First-principles data

| formula | symmetry | system | theory | remark | result | measured |
|---|---|---|---|---|---|---|
| InSb | R-3m | - | r2SCAN | - | electronic density of states near the Fermi level (within about 0.2 eV) 0.530 states/eV per atom; average band velocity magnitude at E_F 12.66 10⁵ m/s | - |
| LaBiAl2O6 | I-42m | - | r2SCAN | - | computed E_g 3.0 eV | - |
| AlMo4S8 | F-43m, #216 | -1.5% (001) biaxial strain | LDA | doubtful: the average over energy may be far from the value at the Fermi level itself, and can even change the other way | electronic density of states near the Fermi level (within about 0.4 eV) 0.367 states/eV per atom | - |
| SbBN2 | Amm2, #38 | - | LDA | - | electronic density of states near the Fermi level (within about 0.4 eV) 0.398 states/eV per atom | - |
| ordered Mo0.5W0.5S2 | P-6m2, #187 | +1.6% (0001) biaxial strain | LDA (VWN) | - | computed E_g 0.7 eV | unstrained Mo0.5W0.5S2 (alloy, P63/mmc): band gap = 1.4 eV (photoluminescence at ambient conditions) |
| tetragonal perovskite strontium tin oxide | - | - | LDA | - | E_f -2.6 eV atom⁻¹ | - |
| Ti3TaSi4 | Pmmm, #47 | - | r2SCAN | - | E_f -0.4 eV atom⁻¹ | - |
| YLaAl2O6 | P-3m1 | - | MACE-MPA-0 (machine-learned potential) | - | bulk modulus K 148 GPa | - |